Computed values

VIr3 (space group Pm-3m) | LDA | calculated band gap E_g 0.00 eV
antifluorite Na2Se (space group Fm-3m) | AM05 | calculated band gap E_g 2.10 eV
half-Heusler TiIrSb | GW (G0W0@PBE) | calculated band gap E_g 1.25 eV; vs lab value: optical gap = 2.4 eV (diffuse reflectance)
layered hexagonal MgMoN2, -2% equibiaxial strain in (0001) | HSE06@PBE | calculated band gap E_g 1.62 eV
c-BAs, +2.4% equibiaxial strain in (110) | PBE0@PBE | calculated band gap E_g 2.25 eV; vs lab value: unstrained BAs (F-43m): band gap = 1.8 eV (approximate value)
Ca3NSb (space group Pm-3m), +3.6% strain applied along the [001] axis | PW91 | calculated band gap E_g 0.28 eV
LiInSe2 (space group R-3m) | HSE06@PBE | calculated band gap E_g 1.53 eV; vs lab value: LiInSe2 (Pna21): band gap = 2.86 eV
rock-salt CaSe (space group Fm-3m), at 2 GPa | PBEsol | calculated band gap E_g 1.77 eV; vs lab value: CaSe (NaCl type, Fm-3m) at ambient pressure: band gap = 3.85 eV (single crystal, 2 K, indirect, X conduction band to Gamma valence band)
SrAlGeH (space group P3m1), +2% biaxial strain in the (0001) plane, other dimensions held | HSE06@PBE | calculated band gap E_g 1.02 eV
ordered CdS0.5Se0.5 (space group P3m1) | PBEsol | calculated band gap E_g 0.66 eV
TiSi2C3 (space group P3m1) | GW (G0W0@PBE) | calculated band gap E_g 1.63 eV
ZrO2 (space group P42/nmc), +3% equibiaxial strain in (001) | HSE06@PBE | calculated band gap E_g 5.46 eV; vs lab value: unstrained ZrO2 (tetragonal, P42/nmc): band gap = 5.8 eV
antifluorite Rb2S (space group Fm-3m), at 2 GPa | HSE03 | calculated band gap E_g 3.03 eV
SrHBr (space group P4/nmm) | HSE06@PBE | calculated band gap E_g 4.75 eV
zinc-blende Si0.5Ge0.5, (001) biaxial strain, ε_∥ = -2.4%, ε_⊥ = 0 | PBE | calculated band gap E_g 0.41 eV; vs lab value: Si0.5Ge0.5 (alloy, amorphous): optical gap = 1.45 eV (film, hydrogenated a-Si,Ge:H, about 50 at.% Ge, glow discharge, Tauc plot)
Ga2InP3 (space group P3m1) | r2SCAN | calculated band gap E_g 1.38 eV